Calculated properties

formula; symmetry; functional; result; measured
barium orthosilicate; Pnma; HSE06; calculated lowest direct bandgap 4.55 eV; -
Li2CeP2; P-3m1; HSE06; calculated lowest direct bandgap 1.81 eV; -
orthorhombic CaTiO3; Pnma; r2SCANh; "calculated lowest direct bandgap 3.68 eV; volumetric mass density 4.08 g/cm^3; formation energy ΔEcp relative to the most competing phases -33 meV/atom"; smallest direct gap = 3.5 eV (orthorhombic perovskite, Gamma-Gamma, approximate), density = 4.05 g/cm³ (perovskite, synthetic)
N2SiSr; P21/c; HSE06; "calculated lowest direct bandgap 4.22 eV; calculated Eg^SOC 4.08 eV"; optical gap = 4.2 eV (roughly, at an unstated temperature), band gap = 4.2 eV (powder, diffuse reflectance)